DFT results

Within r2SCAN, CoCs<sub>3</sub>O<sub>3</sub> in P2<sub>1</sub>/c, monoclinic is found to have a net magnetic moment μ of 0.57 μ_B/atom.

Within r2SCAN, Sn<sub>2</sub>Au<sub>2</sub>CuAg in Cmcm, orthorhombic ((001)-plane biaxial strain: +2.4%, cell clamped out of plane) is found to have a mean density of states in a window of roughly ±0.4 eV centred on E<sub>F</sub> of 0.327 states/eV per atom and a mean in-plane stress (negative in compression) of 4.464 GPa.

Within MS2, ordered Ba<sub>0.5</sub>Ca<sub>0.5</sub>ZrO<sub>3</sub> in Cmmm, orthorhombic is found to have a calculated minimum direct band gap of 3.631 eV.

Within PBE, ScGe<sub>2</sub>SbTe<sub>5</sub> in P3m1, trigonal is found to have a calculated bandgap energy of 0.41 eV.

Within GFN1-xTB (tight binding), MoTiS<sub>4</sub> in P-6m2, hexagonal (remark: doubtful: it relaxed to a cell whose proportions differ from the given one's by over 8%) is found to have a cell volume per atom of 17.6 Å3/atom.

Cd4Te3Se in P-43m (-3% biaxial strain in the (111) plane) was studied in PW91, where its calculated minimum direct band gap equals 0.581 eV.

cubic antiperovskite PdCu<sub>3</sub>N was studied in PBE, where its cell volume per atom equals 11.8 Å3/atom.

Na2CaSnO4 in #12 (ε_biax = +0.8% in the (010) plane) was studied in LDA, where its cell volume per atom equals 12.4 Å3/atom.

Within optB86b-vdW, CrWB4 in P-6m2 (remark: doubtful: it includes the strain energy of another functional's geometry) is found to have an E<sub>f</sub> of -0.36 eV/atom.

Within PBEsol, WZrGeSi<sub>3</sub> in Amm2, orthorhombic (same cell size and shape as TaWGeSi<sub>3</sub>) is found to have a mean density of states in a window of roughly ±0.2 eV centred on E<sub>F</sub> of 0.335 states/eV per atom.

Within PET-MAD-S 1.6 (machine-learned potential), CdZnSeTe in P3m1 is found to have an E<sub>f</sub> of -0.62 eV/atom.

SnSi<sub>5</sub>Ge<sub>6</sub> in Cm, monoclinic (+0.5% uniaxial strain parallel to [010]) was studied in PBEsol (remark: doubtful: the gap is so narrow that the bands may be inverted), where its electron effective mass m* equals 0.28 mₑ.

HfSiO4 in Cmmm (+1.5% shear strain between [010] and [100]) was studied in SCAN, where its directionally averaged hole effective mass (harmonic mean) equals 1.677 mₑ, its energy difference ΔE with respect to the unstrained lattice equals 0.550 meV atom⁻¹ and its σ<sub>shear</sub> equals 1.166 GPa.

Ni<sub>2</sub>PtFe in Pmma, orthorhombic was studied in PET-OMat-S (machine-learned potential), where its incompressibility equals 173 GPa.

Within LDA, ordered SnSe<sub>0.5</sub>Te<sub>0.5</sub> in R-3m, rhombohedral is found to have a modulus of rigidity (Hill average) of 32.96 GPa, a Hill-averaged Young's modulus of 82.44 GPa, a stiffness matrix element C11 of 98.45 GPa, a stiffness matrix element C12 of 26.05 GPa, a stiffness matrix element C13 of 42.29 GPa and a stiffness matrix element C33 of 77.86 GPa.

PtEu<sub>4</sub>Mg in F-43m, cubic was studied in PBE+U, where its highest spin moment of any atom equals 6.840 μ_B.

When unstrained La2O3 (hexagonal, P-3m1) is measured, the static permittivity is 30. Within PBEsol, A-lanthanum sesquioxide ((0001) plane strained biaxially by +1.5%) is found to have a total (electronic + ionic) dielectric constant of 28.4.

Within SevenNet-l3i5 (machine-learned potential), MoTiCa<sub>2</sub>O<sub>6</sub> in Fm-3m, cubic is found to have a cell volume per atom of 12.4 Å3/atom.

As measured, unstrained ZrSi (Cmcm) has a volume of 17.49 Å³/atom (diffraction). Within MACE-MPA-0 (machine-learned potential), β-ZrSi in Cmcm (-2.25% biaxial strain in the (010) plane) is found to have a cell volume per atom of 17.0 Å3/atom.

PbSiCSn in Pmm2, orthorhombic was studied in rev-vdW-DF2, where its maximum first-shell bond length around silicon equals 1.835 Å.

PtNi3Si4 in Pm was studied in rVV10, where its mean density of states in a window of roughly ±0.2 eV centred on E<sub>F</sub> equals 0.325 states/eV per atom.

Within LDA, ordered Hf<sub>0.75</sub>Ti<sub>0.25</sub>N in I4/mmm, tetragonal ((001) plane strained biaxially by +2.4%) is found to have a mean density of states in a window of roughly ±0.2 eV centred on E<sub>F</sub> of 0.373 states/eV per atom.

Experiment gives unstrained HfO2 (P21/c) a volume of 11.53 Å³/atom (diffraction). Within PBE, m-hafnium(IV) oxide (-2% uniaxial strain parallel to [010]) is found to have a cell volume per atom of 11.8 Å3/atom.

As measured, Cu2ZnSnSe4 (I-42m) has a volume of 22.93 Å³/atom (diffraction). stannite copper zinc tin selenide was studied in PBE, where its cell volume per atom equals 23.9 Å3/atom.

NbTaO<sub>5</sub> in Pmc2<sub>1</sub>, orthorhombic (+1.5% uniaxial strain parallel to [010]) was studied in PET-OMAD-S (machine-learned potential), where its cell volume per atom equals 17.7 Å3/atom.

Cd5HgZn2Se8 in P3m1 (-2% uniaxial strain along [0001]) was studied in Stillinger-Weber (force field), where its cell volume per atom equals 26.1 Å3/atom.

Experiment gives W0.5Mo0.5Se2 (monolayer, P63/mmc) an optical gap of 1.65 eV (monolayer, 12 K, photoluminescence). Within GW (G0W0 from PBE), ordered W<sub>0.5</sub>Mo<sub>0.5</sub>Se<sub>2</sub> in P-6m2, hexagonal ((0001) plane strained biaxially by -0.8%) (remark: doubtful) is found to have a calculated bandgap energy of 1.15 eV.

Within PBEsol, ordered SnHf<sub>0.5</sub>Ti<sub>0.5</sub>O<sub>3</sub> in Amm2, orthorhombic (same cell size and shape as Pb<sub>2</sub>HfTiO<sub>6</sub>) is found to have an average nearest-neighbor distance of 1.973 Å and an average nearest-neighbor distance at the 5-coordinate Sn site of 2.461 Å.

Fe<sub>2</sub>BiTiO<sub>6</sub> in R3, rhombohedral (-2.25% uniaxial strain parallel to [0001]) was studied in PBE (remark: not the ground state), where its net magnetic moment μ equals 0.90 μ_B/atom.

Measurements on PtCo (tetragonal, P4/mmm) find a saturation moment per atom of 1.18 μB. PtCo in Pm-3m, cubic was studied in PBE, where its net magnetic moment μ equals 1.14 μ_B/atom.

CrWO<sub>6</sub> in P4/mmm, tetragonal ((001)-plane biaxial strain: -3%, cell clamped out of plane) was studied in WC, where its net magnetic moment μ equals 0.02 μ_B/atom.

SnTiPb<sub>2</sub>O<sub>6</sub> in Fm-3m, cubic was studied in PBE, where its E<sub>f</sub> equals -1.83 eV/atom.